Experiment gives CsSbS2 (P21/c) a volume of 32.64 Å³/atom (diffraction).
Q: What does LAK give for CsSbS2 (P21/c)?
A: The volume is 35 Å³ per atom.

In the lab, KOH (P21/c) shows a volume of 14.04 Å³/atom (diffraction).
Q: What does MACE-MPA-0 (a learned potential that was trained on PBE), at its own relaxed structure and not DFT's give for KOH (P2_1/c)?
A: The volume is 15 Å³ per atom.

As measured, SmFeO3 (Pnma) has an ordered moment of 3.692 μB (single crystal, for Fe, single-crystal neutron diffraction at 300 K).
Task: estimate the B3LYP result for orthoferrite SmFeO3 (Pnma) (remark: 4f moments left out).
Answer: spin moment of Fe 3.92 μB

Experiment gives RbPb2Br5 (I4/mcm) a = 8.43, c = 14.5 Å (K3_4).
Q: What does optB88-vdW give for RbPb2Br5 (I4/mcm)?
A: The lattice constant a is 8.480 Å and the lattice constant c is 14.383 Å.